Simulation summary

When a neutral Zn vacancy (site 2 of 5) in CaYZn10 (space group Pmmm) (24-atom cell, from the pure elements) is calculated with r²SCAN, the formation energy is 1.05 eV.
We ran HSE06 on PuOF(100) (space group P4/nmm) (slab thickness = 7.8 Å) and found that its largest spin moment on one atom is 4.273 μB.
We ran HSEsol on a (100)-oriented film of Zr2Ge (approximately 8 Å thick) and found that its density of states within about 0.2 eV of the Fermi level is 0.903 states/eV per atom.
We ran GAM on the (11-20) surface of Ni3N (space group P6322) (6.8 Å film) and found that its work function is 4.42 eV.
When As substituting for P in Pt5NiP (space group P4/mmm) (1 in 4) is calculated with PBEsol+DMFT, the largest lasting moment of a d shell in the paramagnet is 0.573 μB and the largest instantaneous moment of a d shell is 1.065 μB.
We ran MACE-MPA-0 (machine-learned potential) on NiSr8Ba6 (space group R-3) and found that its volume is 54.5 Å³ per atom.
We ran HISS on a neutral C vacancy (site 3 of 4) in ZrSi2C3 (space group Pmm2) (48-atom cell) and found that its calculated widest gap near the Fermi level is 0.891 eV and its calculated gap between filled and empty levels is 0.891 eV.
When GaFeRuHf (space group F-43m) is calculated with SOGGA, the net magnetic moment is 0.21 μB per atom.
We ran optB88-vdW on Ge8SSe6Te (space group P1) and found that its calculated widest gap near the Fermi level is 0.202 eV and its calculated gap between filled and empty levels is 0.202 eV.
We ran r²SCAN on a neutral Mg-on-Sr antisite defect (next to 8 Mg, 5 Sr and 1 Y) in YMg4Sr3 (space group P4/mmm) (cell size N_atoms = 32) and found that its density of states within about 0.4 eV of the Fermi level is 0.866 states/eV per atom.
We ran HSE06 on CoFe7B4 (space group Amm2) and found that its density of states within about 0.4 eV of the Fermi level is 0.309 states/eV per atom, its spin polarisation near the Fermi level is -20.38 % and its largest spin moment on one atom is 3.105 μB.
We ran HSE06 on AlPtCoIr(110) (space group P4mm) (slab thickness = 3.9 Å) (remark: doubtful: it includes the strain energy of another functional's geometry) and found that its surface energy is 2.12 J/m².
We ran vdW-DF3-opt2 on La replacing Y in AlZnCuY3Mg3 (space group P-6) (substituted fraction x = 1/9) (remark: doubtful: it includes the strain energy of another functional's geometry) and found that its substitution energy is 0.29 eV.
Experimentally, Mg0.25Zn0.75S (alloy, P63mc) has a band gap of 3.95 eV (film, 300 K, optical transmission). When ordered Mg0.25Zn0.75S (space group I-42m) is calculated with r²SCAN, the calculated widest gap near the Fermi level is 3.009 eV and the calculated gap between filled and empty levels is 3.009 eV.
We ran r²SCAN on Zn replacing Mg in Au2MnMg (space group P4/mmm) (substituted fraction x = 1/8) and found that its substitution energy is 0.75 eV.
When the (010) surface of Ti4CuSi4 (space group C2/m) (7.2 Å film) is calculated with SG4, the density of states within about 0.2 eV of the Fermi level is 0.988 states/eV per atom.
When a neutral As interstitial in MoTa3AsP3 (space group Amm2) (cell size N_atoms = 24) is calculated with HSE06 (remark: doubtful: the average over energy may be far from the value at the Fermi level itself, and can even change the other way), the density of states within about 0.4 eV of the Fermi level is 0.302 states/eV per atom.
We ran r2SCAN+rVV10 on GaAgMg2Se2S2 (space group Fmm2) and found that its hole mass (harmonic mean over directions) is 1.829 m_e, its median energy of the optical transitions is 6.491 eV and its energy of mixing from Mg2AgGaS4 and Mg2AgGaSe4 in the I-42m structure is 5.394 meV/atom.
When Ti6Ge2Si (space group P31m) is calculated with MS-B86bl, the density of states within about 0.4 eV of the Fermi level is 0.664 states/eV per atom.
We ran PBEsol on VTaB3 (space group Cmcm) and found that its volume is 9.0 Å³ per atom.
We ran r²SCAN on ordered Sn0.25Si0.75 (space group Pm) and found that its lattice constant a is 7.036 Å, its lattice constant b is 4.004 Å and its lattice constant c is 9.924 Å.
We ran OFR2 on a (100)-oriented film of PtCo2Si2 (~13 Å thick, indexed on the ordered crystal's axes, outermost Co replaced by Ir) and found that its work function is 4.85 eV.
When BiSc2S (space group R-3m) is calculated with PBEsol, the density of states within about 0.4 eV of the Fermi level is 0.608 states/eV per atom.
We ran PBEsol+U on P replacing O (site 2 of 2) in Ni4CaO8 (space group R-3m) (12.5% P doping) and found that its net spin moment of the cell is 1 μB.